[r2SCAN+rVV10] VReMoO8 (vanadium rhenium molybdenum oxide) in P3m1, trigonal: density = 4.753 g cm⁻³, mean nearest-neighbour (NN) spacing = 1.763 Å, lattice constant a = 5.663 Å, c-axis length = 5.800 Å, mean nearest-neighbour (NN) distance of molybdenum for a coordination number of 4 = 1.769 Å, mean nearest-neighbour (NN) distance of rhenium for a coordination number of 4 = 1.744 Å
[rVV10] In7GaSe5S3 in Pm, monoclinic, ultrathin sheet, 1-layer-thick film: electron band mass = 0.19 m₀
[r2SCAN+D3(BJ)] Hf4NbS10 (hafnium niobium sulfide) in C2/m, monoclinic, ultrathin sheet, thickness of 2 layers: electronic density of states near the Fermi level (within about 0.2 eV) = 0.302 states/eV per atom
[PBEsol] ZnSeO3 in Pnma, orthorhombic, silver at the zinc position, sublattice concentration 1/8: total spin moment per cell = 1 μB, maximum local spin moment = 0.406 μB
[vdW-DF2] Zr4NbZn5 in P4/mmm: electronic density of states near the Fermi level (within about 0.4 eV) = 0.662 states/eV per atom
[HSE06] Hf3Ge2 (hafnium germanide) in P4/mbm, tetragonal, sodium at the germanium position, sublattice concentration 1/12: electronic density of states near the Fermi level (within about 0.4 eV) = 0.522 states/eV per atom
[HISS] Zr2PtGe2 in P4/mbm, (100) surface, 13.1 Å film (remark: doubtful: it includes the strain energy of another functional's geometry): γ_surf = 1.82 J/m^2
[HSE06] BaAlSiF in P4/nmm, tetragonal, neutral fluorine-site vacancy, 32-atom host supercell: calculated energy gap between occupied and unoccupied states = 0.000 eV
[HSEsol] FeNb2O6 (iron niobium oxide) in C2/m, monoclinic, (010) surface plane, 3.7 Å thick layer: maximum local spin moment = 3.495 μB
[HISS] SnS (tin sulfide) in P212121, orthorhombic, (010) surface plane, 8.9 Å thick layer: calculated Eg^dir = 1.850 eV; vs lab value: bulk SnS (alpha-SnS, orthorhombic Pnma): smallest direct gap = 1.39 eV (single crystal, 27 K, spectroscopic ellipsometry)
[HSE06+D3(BJ)] In4Ga2TeSe5 in P3m1, trigonal, silicon at the gallium position (next to 1 In and 3 Se), sublattice concentration 1/6: calculated maximum bandgap in the neighbourhood of the Fermi energy = 0.391 eV, calculated energy gap between occupied and unoccupied states = 0.000 eV
[HSE06] stannite Cu2ZnGeTe4 (remark: doubtful: it includes the strain energy of another functional's geometry): E_f = -0.30 eV/atom
[HSE06] La6ZnBi2 in P-62m, (10-10) surface, 22.4 Å film: electronic density of states near the Fermi level (within about 0.2 eV) = 1.165 states/eV per atom
[PBEsol] Ti5C3P2 in R-3m, Si substituting for C (site 1 of 2), 1 in 12: electronic density of states near the Fermi level (within about 0.4 eV) = 0.431 states/eV per atom
[r²SCAN] ScInZnSe3 (scandium indium zinc selenide) in P21/m, monoclinic, (010) surface plane, 7.8 Å thick layer: electron affinity (EA) = 3.48 eV
[LDA] K2NiF4-type Sr2RuO4, nitrogen at the oxygen position (next to 1 Ru), sublattice concentration 1/20: electronic density of states near the Fermi level (within about 0.4 eV) = 0.535 states/eV per atom
[PBEsol] intermetallic MnPt5 in C2/m, monoclinic (remark: not the ground state): bulk modulus B = 254 GPa
[r²SCAN] intermetallic Pd8Au in I4/mmm, tetragonal: lattice constant a = 8.338 Å, c-axis length = 3.938 Å, density = 12.72 g cm⁻³, mean nearest-neighbour (NN) spacing = 2.762 Å, smallest interatomic separation = 2.755 Å
[BEEF-vdW] Ga8P5As3 in R3m, neutral P vacancy (site 5 of 5), 48-atom cell, from the pure elements (remark: doubtful: it includes the strain energy of another functional's geometry): E_form = 3.00 eV
[HSE06] Hf4Zr3N8 in C2/m, Sc substituting for Zr (site 2 of 2), 1 in 6: electronic density of states near the Fermi level (within about 0.4 eV) = 0.163 states/eV per atom
[HISS] intermetallic Ni2AuZn in P4/mmm, tetragonal (remark: doubtful: the cell isn't fully relaxed): calculated energy band gap = 0.00 eV
[r²SCAN] Cd3Sn4HgTe8 (cadmium tin mercury telluride) in C2/m, monoclinic, lead at the tin position (site 1 of 2), sublattice concentration 1/8: substitution energy E_sub = -0.38 eV
[EAM (force field)] intermetallic ZrPd2Al5 in I4/mmm, tetragonal (remark: doubtful: it relaxed to a cell whose proportions differ from the given one's by over 8%): polycrystalline shear modulus in the Voigt-Reuss-Hill approximation = 24.10 GPa, VRH-averaged elastic modulus E = 66.60 GPa, elastic stiffness coefficient c11 = 125.9 GPa, elastic stiffness coefficient c12 = 94.19 GPa, elastic stiffness coefficient c13 = 81.14 GPa, elastic stiffness coefficient c33 = 98.42 GPa
[PBEsol] Pd8SbTe2 in C2/m, monoclinic, (100) surface plane, 14.2 Å thick layer: γ_surf = 0.69 J/m^2